ordered PtNiSi<sub>0.5</sub>Ge<sub>1.5</sub> (space group Pm), +1.2% [010] uniaxial strain / DFT-PBEsol / volume: 14.7 Å³ per atom
BC<sub>2</sub>Li<sub>2</sub> (space group I4/mmm) / DFT-PBEsol / density of states within about 0.2 eV of the Fermi level: 0.282 states/eV per atom
C<sub>2</sub>Ca<sub>3</sub>Hf<sub>3</sub>Sn<sub>2</sub> (space group P-4m2) / DFT (r2SCAN) / volume: 20.7 Å³ per atom
rhombohedral barium titanate (space group R3m) / PET-OMat-S (machine-learned potential) / volume: 13.6 Å³ per atom [measured: volume 12.83 Å³/atom (diffraction)]
ordered W<sub>0.5</sub>Mo<sub>0.5</sub>SeTe (space group Cm) / rev-vdW-DF2 / mean electron mass: 0.51 electron masses
ordered Cd<sub>2</sub>P<sub>3</sub>I<sub>0.5</sub>Cl<sub>0.5</sub> (space group C2), -1.6% biaxial strain parallel to (010) / DFT (r2SCAN) / lattice constant a: 8.060 Å / lattice constant b: 9.359 Å / lattice constant c: 7.445 Å / density: 4.790 g/cm³ / mean distance to the nearest neighbour: 2.424 Å / shortest distance from P to its first shell of neighbours: 2.182 Å
GaMgN<sub>4</sub>SnY (space group Pm) / PBE0 / computed smallest direct gap: 2.757 eV
FMgNZn (space group P-6m2), -1% biaxial strain parallel to (0001) / DFT-PBEsol / volume: 11.7 Å³ per atom
Ca<sub>2</sub>In<sub>2</sub>O<sub>5</sub> (space group I4/mmm) / DFT (r2SCAN) (remark: doubtful: the k-mesh, or the interpolation on it, may be too coarse) / shear modulus (Hill average): 47.32 GPa / Young's modulus (Hill average): 120.2 GPa / Poisson's ratio (Hill average): 0.271
AlAsIn<sub>2</sub>P<sub>2</sub> (space group P3m1) / r2SCAN+D4 / energy of formation: -0.45 eV per atom
ordered W<sub>0.5</sub>Mo<sub>0.5</sub>RuCo<sub>2</sub> (space group Amm2) / DFT (r2SCAN) / density of states within about 0.2 eV of the Fermi level: 0.700 states/eV per atom
ordered In<sub>0.25</sub>Ga<sub>0.75</sub>Se (space group P3m1) / DFT (r2SCAN) / hole mass (harmonic mean over directions): 0.244 m_e
Cd<sub>4</sub>CsP<sub>3</sub> (space group R-3m) / DFT-PBEsol / lowest optical phonon at the zone centre (negative if imaginary): 37.13 cm⁻¹
GeSiC (space group P3m1) / DFT-PBEsol / energy of formation: 0.38 eV per atom
lithium gallium telluride (space group R-3m) / DFT-PBEsol / lowest optical phonon at the zone centre (negative if imaginary): 50.56 cm⁻¹
C<sub>2</sub>NNbTi<sub>2</sub> (space group I4mm), -4.5% [100] uniaxial strain / DFT-PBEsol / lattice constant c: 13.05 Å / density: 6.347 g/cm³ / mean distance to the nearest neighbour: 2.114 Å / shortest distance from N to its first shell of neighbours: 2.117 Å / longest distance from N to its first shell of neighbours: 2.235 Å / mean transverse strain: 1.095 %
H<sub>2</sub>Na<sub>2</sub>OSe (space group Pm), P = 4 GPa / DFT (LDA) / lattice constant a: 3.487 Å / lattice constant b: 3.755 Å / lattice constant c: 5.905 Å / density: 3.118 g/cm³ / mean distance to the nearest neighbour: 1.573 Å / shortest distance from H to its first shell of neighbours: 0.978 Å
Br<sub>6</sub>PbZr, 2D sheet, ε<sub>biax</sub> = +1.5% in plane / rSCAN / electron affinity: 4.32 eV
CdO (space group Fm-3m) / DFT (r2SCAN) / volume: 13.2 Å³ per atom [measured: volume 12.94 Å³/atom (diffraction)]
ordered Hf<sub>0.25</sub>Zr<sub>0.75</sub>O<sub>2</sub> (space group Amm2), -1% biaxial strain parallel to (001) / DFT-PBEsol / energy relative to the unstrained cell: 4.130 meV/atom / mean in-plane stress, positive in tension: -5.829 GPa
BaNi<sub>2</sub>P<sub>2</sub> (space group I4/mmm), -1% biaxial strain parallel to (001) / DFT (LDA) / density of states within about 0.2 eV of the Fermi level: 0.747 states/eV per atom
ordered AlTe<sub>0.25</sub>Se<sub>0.25</sub>S<sub>0.5</sub> (space group P3m1), P = 6 GPa / GW (G0W0@PBE) / computed smallest direct gap: 2.277 eV
CoSi<sub>4</sub>TaTi<sub>2</sub> (space group Pmmm) / DFT-PBEsol / volume: 13.6 Å³ per atom
ClI<sub>2</sub>K<sub>3</sub> (space group P-3m1) / DFT (r2SCAN) / lowest optical phonon at the zone centre (negative if imaginary): 45.31 cm⁻¹ / mean electronic relative permittivity: 2.609 / long-wavelength refractive index (mean over directions): 1.615 / birefringence (extraordinary less ordinary index): -0.009
ordered Ga<sub>0.5</sub>In<sub>0.5</sub>P<sub>0.5</sub>Sb<sub>0.5</sub> (space group Pmm2) / MACE-MPA-0 (machine-learned potential) / volume: 28.0 Å³ per atom
BaO<sub>6</sub>Sn<sub>3</sub> (space group R3m) / DFT-PBEsol / density of states within about 0.2 eV of the Fermi level: 0.207 states/eV per atom
HfTiSn2S8 (space group C2/m) / hybrid DFT (HSE06) / computed band gap: 0.95 eV
ordered InSe<sub>0.5</sub>S<sub>0.5</sub> (space group R3m), P = 4 GPa / PBE+D3(BJ) / lattice constant a: 3.848 Å / lattice constant c: 23.35 Å / density: 5.668 g/cm³ / mean distance to the nearest neighbour: 2.554 Å / shortest distance from S to its first shell of neighbours: 2.512 Å / longest distance from S to its first shell of neighbours: 2.512 Å
GeNbScSi (space group Pmc2<sub>1</sub>), at the lattice parameters of ScVSiGe / DFT-PBE / density of states within about 0.2 eV of the Fermi level: 0.227 states/eV per atom
sodium bismuthate (space group R3c), initial space group R3c / SevenNet-0 (machine-learned potential) (remark: without LO-TO splitting) / top optical phonon: 580 cm⁻¹
Al<sub>2</sub>MgO<sub>6</sub>Zr (space group R32) / PET-OMat-S (machine-learned potential) / volume: 9.7 Å³ per atom
Pb2SbNbO6 (space group Amm2) / MACE-MPA-0 (machine-learned potential) / volume: 19.8 Å³ per atom